Simulation summary

1. monoclinic Cu2CdGeTe3Se in Cm, no. 8: HSE06 calculated minimum vertical gap between the valence and conduction bands 0.67 eV, calculated band gap in the presence of spin-orbit coupling 0.48 eV
2. M'-type YbTaO4: r²SCAN (remark: the magnetic order is undecided) magnetic moment per atom 0.17 μB/atom; vs experiment: saturation moment per atom 0.249 μB (M' monoclinic, powder, isothermal magnetization up to 14 T)
3. CsCu2Cl3 in Cmcm: derived from G0W0 from HSE06 G0W0 correction to the HSE06 band gap 0.56 eV
4. cubic Ti2VIn in Fm-3m, no. 225, double counting: fixed, bands: pbesol, kelvin: 600: PBEsol+DMFT at 600 K with a fixed double counting, paramagnetic band gap of the paramagnetic state from DMFT 0.0 eV, ratio of the DMFT effective mass to the band mass 1.76, DMFT-calculated electronic heat capacity coefficient per f.u. 33.7 mJ/(mol K²), largest long-lived local moment along one axis in paramagnetic DMFT 1.14 μ_B, maximum instantaneous local moment along a single axis (DMFT) 2.10 μ_B
5. ScTi3N4 in C2/m: r²SCAN magnetic moment per atom 0.00 μB/atom
6. triclinic Rb2Sb2Te5 in P-1, no. 2: r²SCAN+rVV10 K0 15 GPa
7. NaCl-type ThS: r²SCAN modulus of elasticity in shear 41 GPa, elastic modulus (E) 110 GPa
8. HoTi2Ga4 in I4/mmm: r²SCAN formation energy per atom -0.61 eV atom⁻¹
9. pyrite-type MgTe2 in Pa-3: HSE06 calculated band gap 1.82 eV
10. A-type La2O3: r²SCAN+rVV10 formation energy per atom -3.74 eV atom⁻¹; vs experiment: formation enthalpy -1792 kJ/mol (powder, 298.15 K, assessed combustion and solution calorimetry)
11. triclinic Pb3Ga4O12 in P-1, no. 2: r²SCAN theoretical density 8.29 g/cc, energy relative to competing phases 102 meV per atom, atomization energy per atom 4.29 eV atom⁻¹
12. A-site-ordered perovskite Cu3Mn4ThO12: r²SCAN theoretical density 7.02 g/cc, energy relative to competing phases 9 meV per atom, atomization energy per atom 5.23 eV atom⁻¹, electronic DOS g(EF) 0.21 per eV per atom
13. tetragonal MgHg2Cd2Te5 in I-4m2, no. 119: HSE06 calculated minimum vertical gap between the valence and conduction bands 1.16 eV
14. cubic MgFePt6 in Fm-3m, no. 225: r²SCAN site magnetic moment (max.) 3.60 μ_B, Js 0.00 T, Fermi-level spin polarization magnitude 0.00 %, FM stabilisation energy against the most favourable competing order -50.3 meV per magnetic atom
15. La2Pt in P4/mmm: r²SCAN calculated band gap 0.00 eV
16. K2Sr(SO4)2 in R-3m: HSE06 calculated band gap 7.92 eV
17. orthorhombic DyPtAl in Pnma, no. 62: r²SCAN (remark: 4f levels left out) calculated band gap 0.00 eV
18. tetragonal AgGa2AsSe2 in I-4m2, no. 119: r²SCAN+rVV10 average volume per atom 23.9 Å3/atom
19. tetragonal CaPbTe2 in P4/nmm, no. 129: r²SCAN+rVV10 average volume per atom 33.2 Å3/atom
20. monoclinic CoFe3(PO4)4 in Pm, no. 6: r²SCAN+U K0 61 GPa
21. LiCuGe in P-6m2: r²SCAN theoretical density 5.58 g/cc, energy relative to competing phases 49 meV per atom, atomization energy per atom 3.31 eV atom⁻¹, electronic DOS g(EF) 0.26 per eV per atom
22. Sr(OH)F in Pmn21: r²SCAN modulus of elasticity in shear 21 GPa, elastic modulus (E) 55 GPa
23. rhombohedral Sb3AsTe3 in R-3m, no. 166: r²SCAN+rVV10 modulus of elasticity in shear 22.1 GPa, elastic modulus (E) 55 GPa
24. FeSi-type RuSi in P2_13, no. 198: HSE06 calculated band gap 0.74 eV; vs experiment: band gap 0.26 eV (electrical transport)
25. triclinic Fe7Co4Ga in P-1, no. 2, (20-1) facet: r²SCAN surface energy γ 2.42 J m⁻²
26. orthorhombic AlOF in Pnma, no. 62: r²SCAN magnetic moment per atom 0.00 μB/atom
27. MgB2C2 in Cmce: r²SCAN modulus of elasticity in shear 112 GPa, elastic modulus (E) 274 GPa
28. hexagonal SrCaP2 in P-62m, no. 189: r²SCAN+rVV10 modulus of elasticity in shear 34 GPa, elastic modulus (E) 84 GPa
29. orthorhombic Ag4Bi2O5 in Pnna, no. 52: r²SCAN calculated band gap 2.03 eV
30. Ti3Pd2 in P4/mmm: r²SCAN (remark: the magnetic order is undecided) site magnetic moment (max.) 0.68 μ_B, Js 0.08 T, Fermi-level spin polarization magnitude 2 %, FM stabilisation energy against the most favourable competing order -7 meV per magnetic atom
31. orthorhombic KMgBr3 in Pnma, no. 62: r²SCAN modulus of elasticity in shear 12 GPa, elastic modulus (E) 30 GPa
32. Zr5Co4Ni in P4/mmm: r²SCAN site magnetic moment (max.) 1.54 μ_B, Js 0.00 T, Fermi-level spin polarization magnitude 0.00 %, FM stabilisation energy against the most favourable competing order -7 meV per magnetic atom